First-principles data

Q: What does DFT-r2SCAN give for the (031) face of Sr3Bi5 (space group Fdd2)?
A: The surface formation energy is 0.39 J m-2.

Q: What does DFT-r2SCAN give for LuBi7Sb8O32 (space group C2)?
A: The average volume per atom is 13.0 Å³ per atom.

Task: estimate the r2SCAN+rVV10 result for trigonal manganese bismuth selenide.
Answer: theoretical E_gap 0.90 eV

Q: What does DFT-r2SCAN give for HfGe2O6 (space group C2/c)?
A: The ΔH_f is -2.42 eV per atom.

Q: What does DFT-r2SCAN give for CuBeGaTe3 (space group Cm)?
A: The mass density is 5.66 g/cm³, the signed distance to the hull of all other phases (positive above) is 21 meV atom⁻¹ and the cohesive energy is 3.25 eV per atom.

Q: What does RPBE give for NiAs-type PtSn (space group P63/mmc) (compare: elements)?
A: The RPBE equilibrium volume is 21.32 Å³ per atom and the E_form (GGA-RPBE) is -0.546 eV per atom.
Experiment gives it a volume of 19.78 Å³/atom (diffraction) and a formation enthalpy of -117 kJ/mol, or -0.607 eV per atom (give or take 0.022, at 298 K, by direct calorimetry).

Task: estimate the r2SCAN+D4 result for the (100) surface of HfTaSe4 (space group C2/m).
Answer: work function 4.95 eV

Task: estimate the r2SCAN+rVV10, against HSE06's band edges result for interstitial Br in PbSnTe2 (space group R-3m).
Answer: donor ionization energy ΔE_D from the conduction band edge 0.49 eV, acceptor ionization energy 0.16 eV and ionization energy of the deepest defect level, measured from the nearer band edge 0.16 eV

Q: What does DFT-r2SCAN give for Ti2CS (space group P63/mmc)?
A: The G is 141 GPa and the Young's modulus E is 339 GPa.
When it is measured, the shear modulus is 129 GPa (polycrystal, sound velocity) and the Young's modulus is 290 GPa (211 MAX phase).

Task: estimate the r2SCAN+rVV10 result for the (31-1) surface of SrGa4O7 (space group C2/c).
Answer: surface formation energy 1.23 J m-2

Task: estimate the DFT-r2SCAN result for the (001) face of Sc2Pt (space group Pnma).
Answer: surface formation energy 1.36 J m-2

Q: What does the study of adsorption in HSE06 (starting from r2SCAN's structures) give for the (110) surface of KGaTe2 (space group I-42d)?
A: The E_ads(H) from HSE06 is 0.77 eV.

Q: What does DFT-r2SCAN give for PmAu5 (space group F-43m)?
A: The ΔH_f is -0.51 eV per atom.

Task: estimate the r2SCAN+rVV10 result for trigonal Te (space group P3121).
Answer: average volume per atom 34.2 Å³ per atom
Experimentally, it has a volume of 34.00 Å³/atom (diffraction).

Task: estimate the DFT-r2SCAN result for a neutral sulfur vacancy in Y12Si5S28 (space group P1).
Answer: change in net magnetic moment per vacancy 0.00 Bohr magnetons

Task: estimate the DFT-r2SCAN result for the (010) surface of BaCaGdNbO6 (space group P222).
Answer: surface formation energy 1.05 J m-2

Task: estimate the rev-vdW-DF2 result for Bi2SeS2 (space group R-3m).
Answer: average volume per atom 27.2 Å³ per atom

Q: What does DFT-r2SCAN give for Cu7Zn4Ge (space group P1)?
A: The magnetization M is 0.00 μ_B/atom.

Task: estimate the DFT-r2SCAN result for SrZn2O3 (space group Cmc21).
Answer: theoretical E_gap 2.12 eV

Q: What does DFT-r2SCAN give for K2PbO3 (potassium plumbate) (space group P63/mcm)?
A: The G is 34 GPa and the Young's modulus E is 87 GPa.

Q: What does DFT-r2SCAN give for SrSn2O3 (space group Pcca)?
A: The magnetization M is 0.00 μ_B/atom.

Task: estimate the r2SCAN+U result for YFeW2O8 (space group P-1).
Answer: surface oxygen vacancy formation energy 5.15 eV

Task: estimate the a hydrogen-like model (on r2SCAN+rVV10's band mass) result for an antimony dopant on a selenium site in 2H-tungsten diselenide (remark: a hydrogen-like estimate).
Answer: acceptor ionization energy 0.09 eV and ionization energy of the deepest defect level, measured from the nearer band edge 0.09 eV

Task: estimate the r2SCAN+rVV10 result for InAl3Sb4 (space group P-43m).
Answer: magnetization M 0.00 μ_B/atom